Simulation summary

GdRh2 (Fd-3m) / vdW-DF3-opt2 / lattice parameter a 7.511 angstrom [measured: a = 7.514 Å (C15 Cu2Mg type)]
CsTmZnTe3 (Cmcm) / r²SCANh / lattice parameter a 4.380 angstrom / b-axis lattice constant 17.090 angstrom / c-axis length 11.586 angstrom [measured: a = 4.347, b = 16.712, c = 11.516 Å (153 K, diffraction, on the paper's own axes)]
yellow-phase cesium tin triiodide (Pnma) / PBE / lattice parameter a 10.873 angstrom / b-axis lattice constant 4.818 angstrom / c-axis length 18.059 angstrom [measured: a = 10.35, b = 4.763, c = 17.684 Å (300 K, X-ray diffraction, on the paper's own axes)]
cementite-type Pd3Si / rev-vdW-DF2 / lattice parameter a 5.784 angstrom / b-axis lattice constant 7.592 angstrom / c-axis length 5.312 angstrom [measured: a = 5.735, b = 7.555, c = 5.26 Å (diffraction, on the paper's own axes)]
Cs4Ge(P2Se6)2 (Pca21) / PBE (remark: it relaxed far from the starting structure) / lattice parameter a 15.415 angstrom / c-axis length 25.432 angstrom [measured: a = 14.327, b = 7.62, c = 24.63 Å (293 K, diffraction, on the paper's own axes)]
europium diselenide (I4/mcm) / RPBE / lattice parameter a 6.466 angstrom / c-axis length 7.888 angstrom [measured: a = 6.396, c = 7.859 Å (tetragonal, single crystal, 273 K, single-crystal X-ray diffraction)]
Os2Si3 (Pbcn) / PBE0 / lattice parameter a 11.127 angstrom / b-axis lattice constant 8.936 angstrom / c-axis length 5.568 angstrom [measured: a = 11.094, b = 8.927, c = 5.551 Å (diffraction, on the paper's own axes)]
NdGaO3 (Pnma) / LDA / lattice parameter a 5.462 angstrom / b-axis lattice constant 7.628 angstrom / c-axis length 5.365 angstrom [measured: a = 3.841 Å (perovskite, pseudocubic lattice parameter, on the paper's own axes)]
rock salt tin(II) telluride / r²SCANh / lattice parameter a 6.370 angstrom [measured: a = 6.327 Å (cubic, 298 K)]
rhombohedral chromium(III) bromide / PBEsol / lattice parameter a 6.289 angstrom / c-axis length 18.964 angstrom [measured: a = 6.302 Å (rhombohedral BiI3-type)]
RbInS2 (C2/c) / rev-vdW-DF2 / lattice parameter a 11.121 angstrom / b-axis lattice constant 11.121 angstrom / c-axis length 15.642 angstrom / lattice angle β 100.27 degrees [measured: a = 11.065, b = 11.064, c = 15.58 Å (single crystal, 153 K, single-crystal X-ray diffraction, on the paper's own axes)]
orthorhombic dicalcium germanide / AM05 / lattice parameter a 7.518 angstrom / b-axis lattice constant 4.824 angstrom / c-axis length 8.970 angstrom [measured: a = 7.734, b = 4.834, c = 9.069 Å (diffraction, on the paper's own axes)]
rutile manganese difluoride (P42/mnm) / LAK / lattice parameter a 4.879 angstrom / c-axis length 3.314 angstrom [measured: a = 4.873, c = 3.31 Å (tetragonal, distorted rutile)]
CsCeCdSe3 (Cmcm) / BEEF-vdW / lattice parameter a 4.484 angstrom / b-axis lattice constant 16.349 angstrom / c-axis length 11.631 angstrom [measured: a = 4.388, b = 15.758, c = 11.424 Å (153 K, diffraction, on the paper's own axes)]
Lu5Ge3 (P63/mcm) / B3LYP / lattice parameter a 8.343 angstrom / c-axis length 6.315 angstrom [measured: a = 8.24, c = 6.17 Å (hexagonal)]
FeSi2 (Cmce) / r2SCAN / lattice parameter a 9.810 angstrom / b-axis lattice constant 7.700 angstrom / c-axis length 7.751 angstrom [measured: a = 9.877, b = 7.8, c = 7.832 Å (300 K, neutron powder diffraction, on the paper's own axes)]